Cs7V2F11 (space group I4/mmm) was studied in r2SCAN+U, where its site magnetic moment (max.) equals 2.27 μ_B, its saturation magnetization equals 0.00 T and its energy gain of the FM state over the most stable alternative spin configuration equals -22 meV per magnetic atom. Within DFT (PBE), MnOF (space group P4_12_12) is found to have a site magnetic moment (max.) of 3.08 μ_B, a saturation magnetization of 0.00 T and an energy gain of the FM state over the most stable alternative spin configuration of -31 meV per magnetic atom. Within r2SCAN+U, Ba2CoTcO6 (space group Fm-3m) is found to have a site magnetic moment (max.) of 2.63 μ_B, a saturation magnetization of 0.18 T and an energy gain of the FM state over the most stable alternative spin configuration of 10 meV per magnetic atom. Within DFT (r2SCAN), Ta2Re2Co3 (space group P6/mmm) is found to have a site magnetic moment (max.) of 1.71 μ_B, a saturation magnetization of 0.00 T, an absolute spin polarisation at the Fermi level of 0.0 % and an energy gain of the FM state over the most stable alternative spin configuration of -23 meV per magnetic atom. Within r2SCAN+U, FeTaV2O8 (space group Cmmm) is found to have a site magnetic moment (max.) of 3.98 μ_B, a saturation magnetization of 0.00 T and an energy gain of the FM state over the most stable alternative spin configuration of -34 meV per magnetic atom. GdWRu4Si3 (space group P4/nmm) was studied in DFT (r2SCAN), where its site magnetic moment (max.) equals 7.06 μ_B, its saturation magnetization equals 0.00 T, its absolute spin polarisation at the Fermi level equals 0.0 % and its energy gain of the FM state over the most stable alternative spin configuration equals -1 meV per magnetic atom. UCuPO (space group P4/nmm) was studied in DFT (r2SCAN), where its site magnetic moment (max.) equals 1.77 μ_B and its saturation magnetization equals 0.00 T. Experiment gives it an ordered moment of 2.42 μB (for U, 2 K, neutron powder diffraction). lepidocrocite (iron(III) oxide-hydroxide) (space group Cmc2_1) was studied in r2SCAN+U, where its site magnetic moment (max.) equals 3.97 μ_B, its saturation magnetization equals 0.00 T and its energy gain of the FM state over the most stable alternative spin configuration equals -105 meV per magnetic atom. Measurements on FeO(OH) (goethite, Pnma) find an ordered moment of 3.8 μB (for Fe) and a saturation magnetisation of 0.0025 T (weak parasitic ferromagnetism, approximate).